* germanium telluride (GeTe), free-standing 2D crystal, in-plane ε$_{xx}$ = ε$_{yy}$ = +1.5%: SCAN theoretical lowest direct bandgap 0.851 eV
* trigonal ordered AlP$_{0.5}$Sb$_{0.5}$ in P3m1: revTPSS theoretical lowest direct bandgap 0.461 eV
* orthorhombic CuCdMgO$_{3}$ in Cmcm: PBEsol crystal density 5.638 g/cm³, ⟨d$_{NN}$⟩ 2.007 angstrom, cell length a 3.704 angstrom, cell parameter along the b axis 18.33 angstrom, unit cell dimension c 4.307 angstrom, average of the 4 shortest interatomic distances from the Cu site 2.046 angstrom
* SnGeO4 in P321: HSE06@PBE theoretical lowest direct bandgap 4.009 eV
* NiAg3 in P4/mmm, -1% uniaxial strain along [110]: EAM (force field) softest optical mode frequency at q = 0 (negative if unstable) 81.70 cm⁻¹
* tetragonal GaLuO$_{3}$ in I4/mcm: PW91 orientationally averaged effective hole mass (harmonic average) 1.911 m₀
* ZnSc$_{2}$Se$_{4}$ spinel: PBE crystal density 4.617 g/cm³, ⟨d$_{NN}$⟩ 2.555 angstrom, cell length a 11.07 angstrom, average of the 4 shortest interatomic distances from the Zn site 2.492 angstrom; vs experiment: a = 10.942 Å (powder XRD)
* hexagonal ordered InSe$_{0.75}$S$_{0.25}$ in P-6m2: HSE06@PBE theoretical lowest direct bandgap 0.923 eV
* cupric oxide (CuO), free-standing 2D crystal: WC work function 4.93 eV
* beta-In2Se3 in R-3m, on the lattice of Sb2Se3: PBE+D3(BJ) ⟨d$_{NN}$⟩ 2.739 angstrom, average of the 6 shortest interatomic distances from the In site 2.829 angstrom
* monoclinic VW$_{2}$NbSi$_{5}$ in Cm: r²SCAN average of the 10 shortest interatomic distances from the V site 2.675 angstrom
* monoclinic ordered HgS$_{0.5}$Se$_{0.5}$ in Cm, +2.4% equibiaxial strain in (001): optB88-vdW elastic strain energy 4.760 meV atom⁻¹, average in-plane normal stress (+ tensile, − compressive) 1.125 GPa
* tetragonal Co$_{2}$Cs$_{6}$O$_{5}$ in P4$_{2}$/mnm: PBE+U volume per atom 26.3 Å^3/atom
* trigonal Ga4TeSeS2 in P3m1, trigonal: r2SCAN+D3(BJ) C13 10.01 GPa, C33 32.33 GPa, C44 9.74 GPa, Voigt-Reuss-Hill Poisson ratio ν$_{VRH}$ 0.236
* tetragonal Bi$_{2}$LuO$_{4}$Cl in P4/mmm, -0.5% equibiaxial strain in (001): PBE volume per atom 16.7 Å^3/atom; vs experiment: unstrained Bi2LuO4Cl (P4/mmm): volume = 16.18 Å³/atom (diffraction)
* HfTi3Si2Ge2 in Pm: RPBE N(E) within ~0.2 eV of E$_{F}$ 0.310 states/eV per atom